Computed values

[LDA] MgCNi3 (Pm-3m), at 12 GPa: electronic DOS in a window of about ±0.2 eV centered on the Fermi energy = 0.823 states/eV per atom
[PBEsol] L12 Al3Zr (Pm-3m, No. 221): electronic DOS in a window of about ±0.2 eV centered on the Fermi energy = 0.447 states/eV per atom, average Fermi velocity = 7.459 10⁵ m/s, isotropic shear modulus μ (Hill approximation) = 71.25 GPa, Hill Young's modulus EH = 175.6 GPa, elastic stiffness constant C11 = 189.3 GPa, elastic stiffness constant C12 = 69.13 GPa [measured: Al3Zr (I4/mmm): Young's modulus 200 GPa (295 K, Berkovich nanoindentation)]
[PBEsol] CuRu (P-6m2, No. 187): electronic DOS in a window of about ±0.2 eV centered on the Fermi energy = 1.228 states/eV per atom, average Fermi velocity = 3.709 10⁵ m/s
[PBE] Ti (P6/mmm) (remark: doubtful: the average over energy may be far from the value at the Fermi level itself, and can even change the other way): electronic DOS in a window of about ±0.2 eV centered on the Fermi energy = 0.951 states/eV per atom
[PBE] CaSi2 (I4/mmm): electronic DOS in a window of about ±0.2 eV centered on the Fermi energy = 0.414 states/eV per atom, average Fermi velocity = 6.340 10⁵ m/s
[rev-vdW-DF2] B2 ZnAu (Pm-3m, No. 221): electronic DOS in a window of about ±0.2 eV centered on the Fermi energy = 0.242 states/eV per atom, average Fermi velocity = 14.60 10⁵ m/s, ħω_p (directional average) = 9.419 eV, direction-averaged resistivity scaling figure of merit (ρ0λ) = 8.252 10⁻¹⁶ Ω m²
[PBEsol] Heusler ScPd2Al (Fm-3m): electronic DOS in a window of about ±0.2 eV centered on the Fermi energy = 0.476 states/eV per atom, average Fermi velocity = 6.336 10⁵ m/s, isotropic shear modulus μ (Hill approximation) = 42.30 GPa, Hill Young's modulus EH = 115.7 GPa, elastic stiffness constant C11 = 181.0 GPa, elastic stiffness constant C12 = 128.2 GPa
[LAK] Al2Ti (Cmcm, No. 63): electronic DOS in a window of about ±0.2 eV centered on the Fermi energy = 0.641 states/eV per atom
[r2SCAN] gray antimony (Sb), -2% (10-10) biaxial strain (remark: doubtful): electronic DOS in a window of about ±0.2 eV centered on the Fermi energy = 0.068 states/eV per atom, direction-averaged resistivity scaling figure of merit (ρ0λ) = 88.51 10⁻¹⁶ Ω m²
[optB88-vdW] B2 AlCo, +2% uniaxial deformation along [001]: electronic DOS in a window of about ±0.2 eV centered on the Fermi energy = 0.430 states/eV per atom, E(ε) − E(0) = 3.058 meV per atom, uniaxial stress (+ tensile, − compressive) = 3.689 GPa
[PBE] LaTe (Fm-3m, No. 225), in the InTe lattice: electronic DOS in a window of about ±0.2 eV centered on the Fermi energy = 0.602 states/eV per atom, average Fermi velocity = 7.178 10⁵ m/s
[r²SCAN+SOC] Al2CuRu (P4/mmm, No. 123): electronic DOS in a window of about ±0.2 eV centered on the Fermi energy = 0.280 states/eV per atom, average Fermi velocity = 6.984 10⁵ m/s